DFT (r2SCAN) predicts that La4RuIn in F-43m has a plasma frequency of 1.59 eV, a rms Fermi velocity of 2.07 ×10⁵ m/s and a resistivity times mean free path of 42.9 ×10⁻¹⁶ Ω m².
In experiments on Pd (Fm-3m), the plasma energy is 5.46 eV (Drude fit by eye to infrared optical constants). DFT (r2SCAN) gives face-centered cubic palladium a plasma frequency of 7.51 eV, a rms Fermi velocity of 4.83 ×10⁵ m/s, a resistivity times mean free path of 5.36 ×10⁻¹⁶ Ω m² and a spin polarisation of current of -20 %.
DFT (r2SCAN) predicts that uranium trisilicide in Pm-3m has a plasma frequency of 5.41 eV, a rms Fermi velocity of 6.36 ×10⁵ m/s and a resistivity times mean free path of 11.8 ×10⁻¹⁶ Ω m².
DFT (r2SCAN) predicts that Rh2SiBi in Pmc21 has a plasma frequency of 3.41 eV, a rms Fermi velocity of 6.27 ×10⁵ m/s, a resistivity times mean free path of 27.9 ×10⁻¹⁶ Ω m², a lowest plasma frequency of 2.48 eV, a highest plasma frequency of 4.72 eV and a resistivity times mean free path along best axis of 15.0 ×10⁻¹⁶ Ω m².
DFT (r2SCAN) gives O3-type sodium titanium disulfide a plasma frequency of 1.66 eV, a rms Fermi velocity of 2.74 ×10⁵ m/s, a resistivity times mean free path of 50.2 ×10⁻¹⁶ Ω m², a lowest plasma frequency of 0.06 eV, a highest plasma frequency of 2.03 eV and a resistivity times mean free path along best axis of 33.5 ×10⁻¹⁶ Ω m².
DFT (r2SCAN) predicts that La11Pd4Ge6 in C2/m has a plasma frequency of 1.20 eV, a rms Fermi velocity of 1.63 ×10⁵ m/s, a resistivity times mean free path of 61.9 ×10⁻¹⁶ Ω m², a lowest plasma frequency of 0.79 eV, a highest plasma frequency of 1.55 eV and a resistivity times mean free path along best axis of 42.2 ×10⁻¹⁶ Ω m².
DFT (r2SCAN) gives LaAlSn in I41md a plasma frequency of 1.32 eV, a rms Fermi velocity of 3.97 ×10⁵ m/s, a resistivity times mean free path of 124 ×10⁻¹⁶ Ω m², a lowest plasma frequency of 1.21 eV, a highest plasma frequency of 1.37 eV and a resistivity times mean free path along best axis of 118 ×10⁻¹⁶ Ω m².
DFT (r2SCAN) predicts that Y5Ru in P4/mmm has a plasma frequency of 1.70 eV, a rms Fermi velocity of 1.96 ×10⁵ m/s, a resistivity times mean free path of 35.5 ×10⁻¹⁶ Ω m², a lowest plasma frequency of 1.34 eV, a highest plasma frequency of 1.86 eV and a resistivity times mean free path along best axis of 30.0 ×10⁻¹⁶ Ω m².
DFT (r2SCAN) gives Mg2RhB6 in Pbam a plasma frequency of 1.24 eV, a rms Fermi velocity of 2.85 ×10⁵ m/s, a resistivity times mean free path of 94.8 ×10⁻¹⁶ Ω m², a lowest plasma frequency of 1.05 eV, a highest plasma frequency of 1.34 eV and a resistivity times mean free path along best axis of 81.1 ×10⁻¹⁶ Ω m².
DFT (r2SCAN) predicts that Mg5ZrZn6 in Cmmm has a plasma frequency of 4.43 eV, a rms Fermi velocity of 6.24 ×10⁵ m/s, a resistivity times mean free path of 17.3 ×10⁻¹⁶ Ω m², a lowest plasma frequency of 4.14 eV, a highest plasma frequency of 4.92 eV and a resistivity times mean free path along best axis of 14.9 ×10⁻¹⁶ Ω m².
DFT (r2SCAN) gives LaPtP in I41md a plasma frequency of 2.51 eV, a rms Fermi velocity of 3.54 ×10⁵ m/s, a resistivity times mean free path of 30.5 ×10⁻¹⁶ Ω m², a lowest plasma frequency of 1.85 eV, a highest plasma frequency of 2.78 eV and a resistivity times mean free path along best axis of 24.5 ×10⁻¹⁶ Ω m².
DFT (r2SCAN) gives Hf2MnPt in P4/mmm a plasma frequency of 4.46 eV, a rms Fermi velocity of 5.49 ×10⁵ m/s, a resistivity times mean free path of 14.7 ×10⁻¹⁶ Ω m², a lowest plasma frequency of 3.60 eV, a highest plasma frequency of 4.83 eV and a resistivity times mean free path along best axis of 13.4 ×10⁻¹⁶ Ω m².
DFT (r2SCAN) gives Ba8PdSn2 in C2/m a plasma frequency of 1.17 eV, a rms Fermi velocity of 1.87 ×10⁵ m/s, a resistivity times mean free path of 72.6 ×10⁻¹⁶ Ω m², a lowest plasma frequency of 1.07 eV, a highest plasma frequency of 1.31 eV and a resistivity times mean free path along best axis of 63.1 ×10⁻¹⁶ Ω m².
DFT (r2SCAN) predicts that BaNiRuP2 in I-4m2 has a plasma frequency of 3.94 eV, a rms Fermi velocity of 4.31 ×10⁵ m/s, a resistivity times mean free path of 14.8 ×10⁻¹⁶ Ω m², a lowest plasma frequency of 2.88 eV, a highest plasma frequency of 4.38 eV and a resistivity times mean free path along best axis of 11.9 ×10⁻¹⁶ Ω m².
DFT (r2SCAN) gives La5Au3Al17 in I4mm a plasma frequency of 2.08 eV, a rms Fermi velocity of 3.56 ×10⁵ m/s, a resistivity times mean free path of 46.3 ×10⁻¹⁶ Ω m², a lowest plasma frequency of 1.67 eV, a highest plasma frequency of 2.26 eV and a resistivity times mean free path along best axis of 40.3 ×10⁻¹⁶ Ω m².
DFT (r2SCAN) gives ScHfSnC in P-3m1 a plasma frequency of 4.11 eV, a rms Fermi velocity of 5.23 ×10⁵ m/s, a resistivity times mean free path of 18.3 ×10⁻¹⁶ Ω m², a lowest plasma frequency of 1.80 eV, a highest plasma frequency of 4.87 eV and a resistivity times mean free path along best axis of 13.5 ×10⁻¹⁶ Ω m².
DFT (r2SCAN) gives AgGa2Al2 in R-3m a plasma frequency of 9.20 eV, a rms Fermi velocity of 12.8 ×10⁵ m/s, a resistivity times mean free path of 7.93 ×10⁻¹⁶ Ω m², a lowest plasma frequency of 8.88 eV, a highest plasma frequency of 9.35 eV and a resistivity times mean free path along best axis of 7.65 ×10⁻¹⁶ Ω m².
DFT (r2SCAN) gives FeNi2AuN in P4/mmm a plasma frequency of 3.17 eV, a rms Fermi velocity of 2.79 ×10⁵ m/s, a resistivity times mean free path of 14.8 ×10⁻¹⁶ Ω m², a lowest plasma frequency of 2.52 eV, a highest plasma frequency of 3.45 eV and a resistivity times mean free path along best axis of 12.6 ×10⁻¹⁶ Ω m².
DFT (r2SCAN) gives ScNb6Sn5 in R-3m a plasma frequency of 1.75 eV, a rms Fermi velocity of 2.53 ×10⁵ m/s, a resistivity times mean free path of 45.9 ×10⁻¹⁶ Ω m², a lowest plasma frequency of 1.03 eV, a highest plasma frequency of 2.01 eV and a resistivity times mean free path along best axis of 36.5 ×10⁻¹⁶ Ω m².
DFT (r2SCAN) predicts that ScCu2Zn in P63/mmc has a plasma frequency of 5.09 eV, a rms Fermi velocity of 4.82 ×10⁵ m/s, a resistivity times mean free path of 10.4 ×10⁻¹⁶ Ω m², a lowest plasma frequency of 4.14 eV, a highest plasma frequency of 5.51 eV and a resistivity times mean free path along best axis of 9.44 ×10⁻¹⁶ Ω m².
DFT (r2SCAN) gives CsPdH2 in Cmcm a plasma frequency of 2.62 eV, a rms Fermi velocity of 6.94 ×10⁵ m/s, a resistivity times mean free path of 55.3 ×10⁻¹⁶ Ω m², a lowest plasma frequency of 0.54 eV, a highest plasma frequency of 4.43 eV and a resistivity times mean free path along best axis of 20.5 ×10⁻¹⁶ Ω m².
DFT (r2SCAN) gives LaAu3Ge2 in C2/m a plasma frequency of 3.47 eV, a rms Fermi velocity of 5.90 ×10⁵ m/s, a resistivity times mean free path of 25.5 ×10⁻¹⁶ Ω m², a lowest plasma frequency of 2.30 eV, a highest plasma frequency of 4.58 eV and a resistivity times mean free path along best axis of 15.1 ×10⁻¹⁶ Ω m².
DFT (r2SCAN) predicts that Ga3Ge in P63/mmc has a plasma frequency of 11.08 eV, a rms Fermi velocity of 14.5 ×10⁵ m/s, a resistivity times mean free path of 6.04 ×10⁻¹⁶ Ω m², a lowest plasma frequency of 10.83 eV, a highest plasma frequency of 11.21 eV and a resistivity times mean free path along best axis of 5.95 ×10⁻¹⁶ Ω m².
DFT (r2SCAN) gives Ti4Mo2Zn3C3 in C2/c a plasma frequency of 1.89 eV, a rms Fermi velocity of 1.62 ×10⁵ m/s, a resistivity times mean free path of 24.5 ×10⁻¹⁶ Ω m², a lowest plasma frequency of 1.70 eV, a highest plasma frequency of 2.21 eV and a resistivity times mean free path along best axis of 18.9 ×10⁻¹⁶ Ω m².